{"formula": "SnSSe", "sg": "P3m1", "case": "+2.4% biaxial strain in the (0001) plane", "xc": "r²SCAN+D3(BJ)", "computed band gap [eV]": 0.89, "measured": "SnSSe (alloy, P-3m1): band gap 1.59 eV (nanostructure, diffuse reflectance)"}